pseudobrookite-type Al2TiO5, point defect Ge(Ti) | r²SCAN, against HSE06's band edges | donor transition level below the conduction band minimum 4.09 eV | deepest defect energy level (above the VBM or below the CBM, whichever is closer) 0.66 eV
Sr3Sn5 in Cmcm, (1 0 1) face | r²SCAN | surface formation energy 0.52 J m⁻²
Ba2YAg5S6 in C2/m, neutral S vacancy, S-rich | r²SCAN+rVV10 | ΔEf 2.09 eV
RuSn in Pm-3m, (221) surface | r²SCAN | WF 4.53 eV
SrMg11Pt in C2/m, (1 1 -1) face | r²SCAN | surface formation energy 0.76 J m⁻²
Ir2Sn3 in P63/mmc | GGA-PBEsol | net magnetization 0.00 μB per atom
RbNd2CuS4 in Cmcm | r²SCAN+rVV10 | mean atomic volume 24.9 Å3/atom; vs observed: volume = 24.82 Å³/atom (diffraction)
Mn3OF5 in C2/m | r²SCAN+U | net magnetization 0.00 μB per atom